DFT results

r2SCAN+rVV10 gives a (130)-oriented surface of SnBa$_{4}$S$_{5}$ (space group I4) a semilocal electron affinity of 2.01 eV and a semilocal ionisation energy of 4.06 eV.
DFT-r2SCAN gives TiMg$_{2}$O$_{4}$ (space group Ima2) a bulk modulus of 148 GPa. As measured, TiMg2O4 (cubic inverse spinel, Fd-3m) has a bulk modulus of 166 GPa (powder, 300 K, high-pressure XRD).
G0W0@r2SCAN gives CdMg$_{2}$S$_{3}$ (space group Fdd2) a calculated band gap by G0W0 of 4.30 eV.
r2SCAN+rVV10 gives Zn$_{3}$Mg$_{6}$Sr (space group P2$_{1}$/m) a net magnetic moment of 0.00 μB per atom.
DFT-HSE06 predicts that BaGeTeO6 (space group P312) has a calculated least direct gap of 5.29 eV, a calculated band gap with spin-orbit coupling of 5.13 eV, a density of 5.47 g/cm³ and an energy above competing phases of -60 meV/atom.
DFT-HSE06 predicts that Ba3Ta2O8 (space group I41/a) has a calculated least direct gap of 5.51 eV, a calculated band gap with spin-orbit coupling of 5.47 eV, a density of 7.22 g/cm³ and an energy above competing phases of 111 meV/atom.
DFT-r2SCAN predicts that SnTl$_{2}$Se$_{4}$ (space group Ama2) has a density of 6.05 g/cm³, an energy above competing phases of 35 meV/atom and a cohesive energy of 2.88 eV/atom.
r2SCAN+rVV10 gives TlNaO$_{2}$ (space group R$\bar{3}$m) a bulk modulus of 92 GPa.
DD-RSH-CAM with spin-orbit coupling gives CdAg$_{4}$Ge$_{2}$S$_{7}$ (space group Cc) a calculated band gap of 2.32 eV.
band alignment (HSE06, as a correction to r2SCAN+rVV10) predicts that a (001)-oriented surface of C$_{2}$N$_{2}$ (space group Pa$\bar{3}$) (atoms: as cut, against: Si) has a barrier for electrons from silicon by HSE06 of 0.62 eV, a barrier for holes from silicon by HSE06 of 4.61 eV and a limiting barrier from silicon by HSE06 of 0.62 eV.
r2SCAN+rVV10 gives PdZnF$_{6}$ (space group R$\bar{3}$) a volume of 11.7 Å³ per atom. In the lab, it shows a volume of 12.10 Å³/atom (diffraction).
DFT-r2SCAN gives LaMg11Hg (space group C2/m) a volume of 23.5 Å³ per atom.
DFT-r2SCAN predicts that a (102)-oriented surface of InZn$_{2}$AgO$_{4}$ (space group I$\bar{4}$2m) has a surface energy of 0.97 J/m².
DFT-HSE06 predicts that Ti$_{24}$Zn$_{11}$PbO$_{60}$ (space group Imm2) has a calculated band gap with spin-orbit coupling of 3.75 eV.
r2SCAN+rVV10 predicts that a (110)-oriented surface of fcc In has a surface energy of 0.56 J/m². Experimentally, In (I4/mmm) has a mean surface energy of 0.63 J/m² (generally measured just below the melting point).
DFT-r2SCAN predicts that Sn$_{4}$La$_{10}$O$_{3}$ (space group I4/mmm) has a shear modulus of 32 GPa and a Young's modulus of 84 GPa.
DFT-r2SCAN predicts that the (110) surface of NaHgAsO4 (space group Cmcm) has a surface energy of 0.44 J/m².
DFT-r2SCAN gives PdMg$_{5}$ (space group P$\bar{6}$2m) a volume of 19.3 Å³ per atom.
DFT-r2SCAN gives MoW$_{7}$Ta$_{24}$ (space group Fm$\bar{3}$m) a formation energy of -0.04 eV per atom.
DFT-r2SCAN gives AlRuTi$_{2}$ (space group P4/mmm) a formation energy of -0.55 eV per atom.
the study of a defect (r2SCAN, against HSE06's band edges) predicts that interstitial Na in BiNbO4 (space group Pnna) has a defect's formation energy in mid-gap, under the growth that favours it of 1.38 eV and an interstitial's formation energy in mid-gap, from its element of -0.74 eV.
DFT-r2SCAN gives H in an interstitial position in TiZrN$_{2}$ (space group R$\bar{3}$m) a binding energy of one added H atom of -1.73 eV, a volume that one added H atom takes up of 2.8 Å³ and a change of the cell's net moment with one H atom added of 0.00 μB.
DD-r2SCANH with spin-orbit coupling predicts that SrPbO2 (space group P21/m) has a calculated band gap of 3.84 eV.
DFT-r2SCAN predicts that the (010) surface of SrRu3O9 (space group P21/m) has a surface energy of 0.87 J/m².
DFT-r2SCAN gives Na$_{4}$GaTiSi$_{2}$O$_{12}$P (space group Cc) a net magnetic moment of 0.00 μB per atom.
DFT-r2SCAN gives La2Cu3 (space group Cmcm) a volume of 22.4 Å³ per atom.
GW (G0W0@r2SCAN) gives (NH$_{4}$)$_{2}$C$_{4}$O$_{6}$N$_{8}$·2H$_{2}$O (space group P$\bar{1}$) a calculated band gap of 3.73 eV.
r2SCAN+rVV10 gives tetragonal spinel LiZnNbO4 (space group P4322) a net magnetic moment of 0.00 μB per atom.
DFT-r2SCAN gives Pd2CdIn2 (space group P-3m1) a density of 9.28 g/cm³, an energy above competing phases of 3 meV/atom, a cohesive energy of 3.31 eV/atom and a states at Fermi level of 0.36 per eV per atom.
DFT-r2SCAN predicts that RbMgCO$_{3}$F (space group P$\bar{6}$2m) has a volume of 13.2 Å³ per atom. When it is measured, the volume is 13.21 Å³/atom (293 K, diffraction).
DFT-PBEsol predicts that NiTaGe (space group Pnma) has a resistivity times mean free path of 19.2 10⁻¹⁶ Ω m², a resistivity times mean free path, along the best axis of 14.1 10⁻¹⁶ Ω m², a resistivity times mean free path, along the worst axis of 23.9 10⁻¹⁶ Ω m² and a spin polarisation of the current, negative for the minority spin of 0.00 %.
r2SCAN+rVV10 predicts that ThNBr (space group P4/nmm) has a density of 8.52 g/cm³, an energy above competing phases of -339 meV/atom and a cohesive energy of 6.48 eV/atom.